DFT results

With r2SCAN+rVV10, we obtain for Al2NbVTe6 (P-1, no. 2) (remark: the magnetic order is undecided) a max. atomic moment of 2.45 μB, a saturation magnetisation μ_0M_s of 0.00 T, an unsigned degree of spin polarisation at EF of 0.00 % and an energy of the lowest non-ferromagnetic order relative to the ferromagnetic state of -29 meV per magnetic atom. Calculations on Ga2Ge3Bi5 (Pm, no. 6) with r2SCAN+rVV10 yield a ρ_calc of 8.08 g/cc, a formation energy with respect to competing phases of 45 meV atom⁻¹, a cohesion energy of 3.05 eV atom⁻¹ and a DOS at EF of 0.13 per eV per atom. With r2SCAN, we obtain for V6InSn (Pmma) a rigidity modulus of 68 GPa and a Young modulus of 172 GPa. Calculations on the (01-12) surface of InRhF6 (R-3) with r2SCAN yield an ionisation energy of 7.78 eV. Calculations on MgBeS2 (Pmn21, no. 31) with r2SCAN+rVV10 yield a theoretical band gap Eg of 2.95 eV. With r2SCAN+rVV10, we obtain for Tl2Hg3Te4 (Pmc21, no. 26) a theoretical band gap Eg of 0.51 eV. Experimentally, Tl2Hg3Te4 (C2/c) has an optical gap of 0.9 eV (at an unstated temperature). Calculations on I2O5 (P21/c) with r2SCANh yield a mean atomic volume of 15.6 Å³ per atom. Calculations on GeSbAsSe5 (P212121, no. 19) with r2SCAN+rVV10 yield a theoretical lowest direct bandgap of 0.87 eV. Calculations on LiFeRh2 (Fm-3m, no. 225) with r2SCAN yield a mean atomic volume of 12.6 Å³ per atom. With DD-r2SCANH with spin-orbit coupling, we obtain for BaO (F-43m) a theoretical band gap Eg of 4.61 eV. As measured, BaO (rocksalt, Fm-3m) has a band gap of 4.0 eV. With the learned potential PET-MAD, at its own relaxed structure and not DFT's, we obtain for Sc3GaO6 (P-6m2, no. 187) a volume V after geometry optimisation with a machine-learned force field of 11.65 Å³ per atom, a formation energy from a machine learning potential at its own optimized geometries of -3.357 eV atom⁻¹ and a MLIP energy above competing phases (MLIP-relaxed structures) of 74 meV atom⁻¹. With r2SCAN, we obtain for TiMnAs (Pnma, no. 62) a max. atomic moment of 2.83 μB, a saturation magnetisation μ_0M_s of 0.55 T, an unsigned degree of spin polarisation at EF of 49 % and an energy of the lowest non-ferromagnetic order relative to the ferromagnetic state of 59 meV per magnetic atom. With r2SCAN, we obtain for h-DyFeO3 a B0 of 172 GPa. Calculations on MnGeO3 (R3c, no. 161) with HSE06 yield a theoretical lowest direct bandgap of 2.62 eV and a theoretical Eg (with SOC) of 2.61 eV. Calculations on Co4Ni (I4/m, no. 87) with r2SCAN yield a max. atomic moment of 1.97 μB, a saturation magnetisation μ_0M_s of 1.76 T, an unsigned degree of spin polarisation at EF of 71 % and an energy of the lowest non-ferromagnetic order relative to the ferromagnetic state of 137 meV per magnetic atom. In the lab, Ni0.2Co0.8 (alloy, hcp, P63/mmc) shows a saturation magnetisation of 1.635 T. With r2SCAN, we obtain for Al2ZrO5 (Cmcm, no. 63) a ρ_calc of 4.91 g/cc, a formation energy with respect to competing phases of 213 meV atom⁻¹ and a cohesion energy of 6.64 eV atom⁻¹.